FeAgC<sub>2</sub>O<sub>6</sub> [R-3, no. 148] by PBE (remark: not the ground state) → lattice parameter along the a axis 4.842 angstrom, c-axis lattice parameter 16.67 angstrom, crystallographic density D<sub>x</sub> 4.177 g/cc, mean nearest-neighbor separation 1.491 angstrom, minimum distance from Fe to its nearest neighbors 2.049 angstrom, longest Fe bond length in the first coordination shell 2.049 angstrom
Ga<sub>3</sub>In<sub>3</sub>As<sub>5</sub>Sb [Pm, no. 6] by PBE (remark: doubtful) → Θ<sub>D</sub> (elastic) 243.5 K
Zn<sub>2</sub>PCl [P3m1, no. 156], +3% (0001) biaxial strain by PBE+D3(BJ) → ε<sub>⊥</sub> (normal to the (0001) plane) -1.728 %
Ni<sub>2</sub>Hf<sub>3</sub>Ge<sub>3</sub> [Cmcm, no. 63] by PBE → largest on-site spin moment 0.000 Bohr magnetons
CdSbS<sub>2</sub>Br [C2/m, no. 12], -1.5% strain applied along the [100] axis by PBEsol → softest optical mode frequency at q = 0 (negative if unstable) 36.05 cm-1, average high-frequency dielectric constant 9.209, polarization-averaged long-wavelength refractive index 3.035
zinc-blende SiGe [F-43m, no. 216] by LDA → bulk modulus B<sub>0</sub> 86 GPa
ScTaO4 [P-4m2] by RPBE → calculated band gap 2.62 eV
Nb<sub>2</sub>S<sub>3</sub>Se [P3m1, no. 156], -2% (0001) biaxial strain by PBE+D3(BJ) → lattice parameter along the a axis 3.264 angstrom, c-axis lattice parameter 12.15 angstrom, crystallographic density D<sub>x</sub> 5.345 g/cc, mean nearest-neighbor separation 2.471 angstrom, minimum distance from Nb to its nearest neighbors 2.436 angstrom, longest Nb bond length in the first coordination shell 2.584 angstrom
AlGa<sub>2</sub>Sc<sub>3</sub>N<sub>6</sub> [Cm, no. 8], +1.6% (100) biaxial strain by r2SCAN → reciprocal of the direction-averaged inverse hole effective mass 0.860 m_0
Co [Im-3m] by PBE → magnetic moment per atom 1.77 Bohr magnetons per atom [observed: saturation moment per atom 1.41 μB (bcc)]
NbSrSbS<sub>6</sub> [P312, no. 149], +3% strain applied along the [0001] axis by MACE-MPA-0 (machine-learned potential) → ΔE vs. the undeformed cell 2.036 meV per atom, applied uniaxial stress (σ > 0 for tension) 0.844 GPa
SnSrO<sub>2</sub> [P2<sub>1</sub>/m, no. 11] by r2SCAN → reciprocal of the direction-averaged inverse hole effective mass 3.077 m_0
Sn<sub>2</sub>CuGeO<sub>4</sub> [Cm, no. 8] by PBEsol (remark: doubtful: it includes the strain energy of another functional's geometry) → ΔE<sub>f</sub> -0.86 eV per atom
WS3 [P6/mmm] by PBEsol (remark: doubtful) → electronic DOS in a window of about ±0.4 eV centered on the Fermi energy 0.541 states/eV per atom
rock-salt lead(II) selenide by HSE06 → calculated band gap 0.72 eV [observed: band gap 0.27 eV (approximate)]
Al<sub>2</sub>InScO<sub>6</sub> [R3, no. 146] by MACE-MPA-0 (machine-learned potential) → V/N 10.6 Å3/atom
silicon carbide [P-6m2, no. 187], +3.6% equibiaxial strain in (0001), other strain components zero by rev-vdW-DF2 (remark: doubtful) → reciprocal of the direction-averaged inverse hole effective mass 0.719 m_0 [observed: unstrained SiC (phase not stated): hole mass 1 m_e]
CdAg<sub>2</sub> [Immm, no. 71], +1.2% (001) biaxial strain by PBE → V/N 19.1 Å3/atom
SnCs<sub>2</sub>Br<sub>3</sub>I<sub>3</sub> [Fmm2, no. 42] by HSE06 → calculated band gap 1.42 eV [observed: SnCs2Br3I3 (cubic, Fm-3m): band gap 1.43 eV]
TaTiO4 [Cmmm] by PBE → ΔE<sub>f</sub> -2.86 eV per atom
FeSi-type osmium monosilicide [P2<sub>1</sub>3, no. 198] by PET-OMat-S (machine-learned potential) → V/N 13.8 Å3/atom [observed: volume 13.22 Å³/atom (diffraction)]
Nb<sub>2</sub>BiCsO<sub>7</sub> [P4/mmm, no. 123] by PBEsol → V/N 15.4 Å3/atom
Ti<sub>2</sub>RuBa<sub>3</sub>O<sub>9</sub> [P4/mmm, no. 123] by LDA → calculated band gap 0.00 eV
SnSi<sub>4</sub>C<sub>3</sub>Ge<sub>2</sub> [R3m, no. 160] by GFN1-xTB (tight binding) → V/N 15.6 Å3/atom
WMoS2Se2 [P3m1], at 2 GPa by PBE+D3(BJ) → lattice parameter along the a axis 3.193 angstrom, c-axis lattice parameter 24.34 angstrom, crystallographic density D<sub>x</sub> 7.754 g/cc, mean nearest-neighbor separation 2.451 angstrom, minimum distance from W to its nearest neighbors 2.405 angstrom, longest W bond length in the first coordination shell 2.525 angstrom
Br<sub>2</sub>Cl<sub>3</sub>F<sub>3</sub> [Cm, no. 8], -2.4% strain applied along the [010] axis by PET-MAD-S 1.6+D3(BJ) (machine-learned potential) → ΔE vs. the undeformed cell 0.739 meV per atom, applied uniaxial stress (σ > 0 for tension) -0.484 GPa
MgHg3S4 [Pm] by PBEsol → V/N 24.7 Å3/atom
WZ gallium(III) arsenide by PBE → calculated minimum direct band gap 0.387 eV [observed: GaAs (sphalerite, F-43m): band gap 1.42 eV (298 K)]
matlockite (PbFCl) [P4/nmm, no. 129], -1.5% (001) biaxial strain by PBEsol → softest optical mode frequency at q = 0 (negative if unstable) 45.63 cm-1
molybdenum phosphide [I4<sub>1</sub>md, no. 109], at the lattice parameters of TaP by PET-OMat-S (machine-learned potential) → bulk modulus B<sub>0</sub> 136 GPa [observed: MoP (WC-type hexagonal, P-6m2): bulk modulus 213 GPa (powder, 300 K, high-pressure synchrotron XRD)]
lead indium niobate [Amm2, no. 38], +2% equibiaxial strain in (100), other strain components zero by mBJ → reciprocal of the direction-averaged inverse hole effective mass 0.962 m_0
MoCaSr<sub>2</sub>O<sub>6</sub> [Fm-3m, no. 225], under 1.5 GPa by PBE → lattice parameter along the a axis 8.290 angstrom, crystallographic density D<sub>x</sub> 4.749 g/cc, mean nearest-neighbor separation 2.152 angstrom, minimum distance from O to its nearest neighbors 1.918 angstrom, longest O bond length in the first coordination shell 1.918 angstrom, ΔV/V -1.254 %